Simulation summary

formula	symmetry	system	functional	remark	result	experiment
BN	Fmm2, orthorhombic	under 2 GPa	rev-vdW-DF2	without LO-TO splitting	maximum zone-center phonon frequency (no LO-TO splitting) 1352 cm-1	BN (hexagonal, AA' stacking, P63/mmc) at ambient pressure: highest zone-centre phonon 1367 cm⁻¹ (infrared spectroscopy)
KPN2	Fd-3m, cubic	-	r²SCAN	without LO-TO splitting	maximum zone-center phonon frequency (no LO-TO splitting) 1335 cm-1	-
SrCs2F4	I4/mmm, tetragonal	-0.5% biaxial strain parallel to (001)	PET-OMAD-S+D3(BJ) (machine-learned potential)	-	V/N 22 Å³ per atom	-
CuCNSe	R3m, rhombohedral	constrained to the CuCNS lattice	r²SCAN	-	calculated band-gap energy 1.9 eV	-
BiSnAg	F-43m, cubic	-	PET-OMat-S (machine-learned potential)	-	V/N 28 Å³ per atom	-
Mg2Zn4S2TeSe3	C2	-	r²SCAN	-	static dielectric constant ε_0 9	-
As2SeSCl2	Pm, monoclinic	-	rVV10	doubtful: the cell and its end members may not have kept one structure	enthalpy of mixing ΔH_mix from the P21/m end members AsSCl and AsSeCl 1.942 meV/atom	-
CrFeCoSn	F-43m	-	PET-OMat-S (machine-learned potential)	-	formation energy from the elements 0.2 eV/atom	-
PbTi2Zr2As	I4mm, tetragonal	constrained to the Zr2Ti2PbSb lattice	GGA-PBEsol	-	calculated band-gap energy 0.0 eV	-
Li2CaMgBr6	R3	-	r²SCAN+D3(BJ)	-	mean electronic dielectric constant ε_∞ 3.187; directionally averaged long-wavelength refractive index 1.785; optical anisotropy Δn (n_e − n_o) 0.004	-
TaGaO4	F-43m, cubic	-	DFT-LDA	-	V/N 25 Å³ per atom	-
SnPbMg2S4	Pmm2, orthorhombic	-	HSE	-	calculated minimum vertical band gap 1.578 eV	-
Pb3P4	P-43m	-	DFT-LDA	-	bulk modulus B 37 GPa	-
ZnW2Se4	Fd-3m, cubic	-	r²SCAN	-	N(E) within ~0.4 eV of E_F 0.782 states/eV per atom	-
Ti2ZrO6	Cm, monoclinic	under 10 GPa	r²SCAN	-	distance from zirconium to the furthest atom in its first coordination sphere 2.305 angstrom; ΔV/V -5.017 %	-
CdNaRbSe2	I-4m2, tetragonal	-	mBEEF	-	calculated minimum vertical band gap 1.861 eV	-